Calculated properties

HSE06@PBE run on Si2As3PO14 (P1), +2% biaxial strain in the (001) plane finished: calculated smallest direct gap = 4.421 eV
HSE06@PBE run on GaAlAs2 (P3m1, #156) finished: calculated smallest direct gap = 1.541 eV
HSE06@PBE run on InGa7Se8 (P3m1, #156) finished: calculated smallest direct gap = 1.520 eV
LDA run on SnSi6C7 (I-4m2, #119), +2% (001) biaxial strain finished: calculated smallest direct gap = 0.982 eV
GW (G0W0 from LDA) run on cubic SrHfO3 (Pm-3m) finished: calculated smallest direct gap = 6.089 eV [experiment: SrHfO3 (Pnma): band gap 6.1 eV (film, spectroscopic ellipsometry)]
HSE06 run on InGa2P2As (P3m1, #156) finished: calculated smallest direct gap = 1.077 eV
HSE06 run on CdGaAlSe4 (I-4), on the lattice of ZnGaAlSe4 finished: calculated smallest direct gap = 2.938 eV
PBEsol0 run on CsGeBr3 (Pm-3m), on the lattice of CsSnBr3 finished: calculated smallest direct gap = 2.628 eV
AM05 run on Ga3Al4PAs6 (Cm, #8), +1% (100) biaxial strain finished: calculated smallest direct gap = 1.091 eV
HSE06 run on GeSi6 (R3m, #160), +2% (0001) biaxial strain finished: calculated smallest direct gap = 1.494 eV
LDA run on periclase (magnesia), +2.4% (001) biaxial strain finished: calculated smallest direct gap = 4.461 eV [experiment: unstrained MgO (Fm-3m): band gap 7.7 eV (approximate)]
HSE06 run on Y3AlN4 (P-43m) finished: calculated smallest direct gap = 1.721 eV
GW (G0W0 from PBE) run on ZrTi3O8 (Cmmm, #65) finished: calculated smallest direct gap = 3.583 eV
HSE06@PBE run on InPS4 (I-4, #82), under uniaxial strain of +3% in the [100] direction finished: calculated smallest direct gap = 3.436 eV [experiment: unstrained InPS4 (I-4): band gap 3.44 eV]
HSE06 run on bismuth triselenide (Pnma, #62), at p = 3 GPa finished: calculated smallest direct gap = 1.279 eV [experiment: Bi2Se3 (rhombohedral, R-3m) at ambient pressure: band gap 0.3 eV (single crystal)]
B3PW91 run on zinc-blende InAs (F-43m), +2.4% biaxial strain in the (111) plane, other dimensions held (remark: doubtful: the step to a band edge, which was taken from another method's bands, may not hold here) finished: calculated smallest direct gap = 0.471 eV [experiment: unstrained InAs (zinc blende, F-43m): band gap 0.36 eV]
GW (G0W0 from PBE) run on zincblende gallium(III) phosphide finished: calculated smallest direct gap = 2.427 eV [experiment: smallest direct gap 2.9 eV (extrapolated to 0 K, photoconductivity)]
HSE06@PBE run on HfGeZr2O8 (P1, #1) finished: calculated smallest direct gap = 5.855 eV
GLLB-SC run on TaNbV2O10 (Pm, #6), +1% (100) biaxial strain finished: calculated smallest direct gap = 3.010 eV
HSE06@PBE run on alpha-gallium orthophosphate finished: calculated smallest direct gap = 6.447 eV [experiment: band gap 7.1 eV]
PBE run on Bi2As2SeS3Te2, 2D form finished: calculated smallest direct gap = 0.816 eV
HSE06@PBE run on zinc-blende GaN (F-43m), at 4 GPa finished: calculated smallest direct gap = 2.933 eV [experiment: GaN (zincblende, F-43m) at ambient pressure: band gap 3.23 eV (direct, modulated photoreflectance)]
GW (G0W0 from PBEsol) run on thallous iodide (Cmcm, #63) finished: calculated smallest direct gap = 2.990 eV [experiment: band gap 2.79 eV]
WC run on Sc4InN5 (C2/m, #12), +1.6% (001) biaxial strain finished: calculated smallest direct gap = 1.264 eV